First-principles data

Task: estimate the PET-OMAD-S (machine-learned potential) result for cubic GeTe in Fm-3m.
Answer: polycrystalline longitudinal sound velocity 3.829 km/s, transverse wave speed c_T in a polycrystalline solid 2.206 km/s and elastic Debye temperature θ_D 247.2 K
When GeTe (R3m) is measured, the longitudinal speed of sound is 3.3 km/s (polycrystal, resonant ultrasound spectroscopy), the transverse speed of sound is 1.8 km/s (polycrystal, resonant ultrasound spectroscopy) and the Debye temperature is 166 K (calorimetric, from liquid-helium-range heat capacity).